First-principles data

## RbLaS2 [R-3m]
CHGNet 0.3.0+D3(BJ) (machine-learned potential) results
atomic volume: 29.8 Å^3/atom
measured: volume 30.54 Å³/atom (293 K, diffraction)

## Mg5RhCu [C2/m]
DFT-PBEsol results
atomic volume: 18.7 Å^3/atom